DFT results

When ordered Ge0.125Si0.875 (Cm) is calculated with HSE06 hybrid DFT, the calculated band gap is 1.14 eV.

When ScTaO4 (I4_1md) is calculated with PET-OMAD-S (machine-learned potential) (remark: without LO-TO splitting), the top optical phonon is 819 cm-1.

When SrCa2S3 (P-3m1) is calculated with r2SCAN+D3(BJ), the calculated band gap is 2.84 eV.

When Ta4Nb3 (I4/mmm) is calculated with DFT-LDA (remark: doubtful: it includes the strain energy of another functional's geometry), the energy of formation is 0.00 eV/atom.

When VTaCN (P-6m2) is calculated with PBEsol+DMFT, the largest lasting moment of a d shell in the paramagnet is 0.245 μB, the largest instantaneous moment of a d shell is 1.797 μB and the mass enhancement of the quasiparticles is 1.220.

We ran optB86b-vdW on NaAgC2 (P4/mmm) (remark: without LO-TO splitting) and found that its top optical phonon is 1974 cm-1. In the lab, it shows a highest zone-centre phonon of 1965 cm⁻¹ (powder, Raman).

When CdZn2Te3 (Cmc2_1) is calculated with HSE06 hybrid DFT, the calculated smallest direct gap is 1.929 eV.

When Na2ZnSnSTe3 (Cm) is calculated with optB88-vdW, the density of states within about 0.2 eV of the Fermi level is 0.089 states/eV per atom.

When ScHfMo4 (F-43m) (at 2.5 GPa) is calculated with r2SCAN+SOC, the volume is 17.7 Å³/atom.

We ran DFT (PBEsol) on NbTiSi4 (Amm2) and found that its lowest optical phonon at the zone centre (negative if imaginary) is 152.1 cm⁻¹, its electron-phonon coupling constant λ is 0.447 and its electrons' mean free path at 300 K is 5.340 nm.

We ran DFT-LDA on In3Al2N2As3 (R3m) and found that its density of states within about 0.2 eV of the Fermi level is 0.148 states/eV per atom.

When SrGaAlTe4 (P4/nbm) is calculated with HSE06 hybrid DFT, the elastic constant C13 is 12.70 GPa, the elastic constant C33 is 67.49 GPa, the elastic constant C44 is 16.07 GPa, the Poisson's ratio (Hill average) is 0.241, the longitudinal speed of sound in a polycrystal is 3.038 km/s and the transverse speed of sound in a polycrystal is 1.776 km/s.

When Ti3InSi2 (P4/mmm) is calculated with DFT-LDA, the density of states within about 0.2 eV of the Fermi level is 0.630 states/eV per atom.

We ran SevenNet-l3i5 (machine-learned potential) on CrCu3 (Pm-3m) (remark: not the ground state) and found that its bulk modulus is 123 GPa.

We ran DFT-LDA on BaSrZnSi (R3m) (on the lattice of BaSrZnAl) and found that its density of states within about 0.2 eV of the Fermi level is 0.524 states/eV per atom and its mean Fermi velocity is 2.791 10⁵ m/s.

When Ga3Al4As7 (I-4m2) is calculated with DFT (PBEsol) (remark: without LO-TO splitting), the top optical phonon is 386 cm-1.